crystal; space group; functional; lattice thermal conductivity along a at 300 K by the Boltzmann equation in r2SCAN [W/(m K)]; lattice thermal conductivity along b at 300 K by the Boltzmann equation in r2SCAN [W/(m K)]; lattice thermal conductivity along c at 300 K by the Boltzmann equation in r2SCAN [W/(m K)]; free path beyond which half of the heat is carried at 300 K by the Boltzmann equation in r2SCAN [nm]; mean lattice thermal conductivity with one isotope of each element at 300 K by the Boltzmann equation in r2SCAN [W/(m K)]; share of the heat-carrying phonons' scattering that is by four-phonon collisions at 300 K by the Boltzmann equation in r2SCAN [%]; experiment
chalcopyrite-type ZnSnP2; -; r2SCAN meta-GGA; 38.09; 38.09; 39.14; 412.4; 43.96; 14.2; thermal conductivity = 4.2 W/(m K) (polycrystal, 300 K, flash thermal diffusivity)
As4 Ba3 Si2; C2/c; r2SCAN meta-GGA; 1.19; 0.97; 1.08; 19.8; 1.15; 13.0; -
Lu2UO6; Immm; r2SCAN meta-GGA; 8.13; 8.48; 8.16; 22.9; 8.26; 5.0; -
P1 Sb3 Sn2 Zn2; C2; r2SCAN meta-GGA; 9.98; 10.76; 10.40; 176.0; 10.71; 11.7; -